CaHf2SnS6 (P21/m) was studied in r2SCAN+rVV10, where its bulk modulus equals 43 GPa.
Within r²SCAN, Zn2As2O7 (C2/c) is found to have a bulk modulus of 90 GPa.
Ba26TmO26N (#225) was studied in GGA-PBEsol, where its bulk modulus equals 78 GPa.
Within r²SCAN, CsZr2N3 (#194) is found to have a bulk modulus of 134 GPa.
Within r²SCAN, Zr2BN (#63) is found to have a bulk modulus of 210 GPa.
Within r²SCAN, BiAlTeO6 (#163) is found to have a bulk modulus of 155 GPa.
Within r²SCAN, MgBeAl4Si2N8 (#6) is found to have a bulk modulus of 206 GPa.
Within r2SCAN+U, K2VO(P2O7) (#19) is found to have a bulk modulus of 36 GPa.
Bi2Te3 (#164) was studied in r2SCAN+D4, where its bulk modulus equals 26 GPa. In the lab, Bi2Te3 (R-3m) shows a bulk modulus of 28.1 GPa (powder, equation-of-state fit below 3.2 GPa).
YPt3Be2 (P6/mmm) was studied in r²SCAN, where its bulk modulus equals 180 GPa.
KZr6AlSi9Te2 (#115) was studied in r2SCAN+rVV10, where its bulk modulus equals 93 GPa.
Li2CaMgAl2N4 (#2) was studied in r²SCAN, where its bulk modulus equals 113 GPa.
Within r2SCAN+rVV10, Pd6Ge2Bi (P-62m) is found to have a bulk modulus of 153 GPa.
Within r2SCAN+rVV10, In6IrO12 (R-3) is found to have a bulk modulus of 175 GPa.
Within r²SCAN, Rb3BiO3 (P213) is found to have a bulk modulus of 19 GPa.
Within r²SCAN, Y2InN (#63) is found to have a bulk modulus of 92 GPa.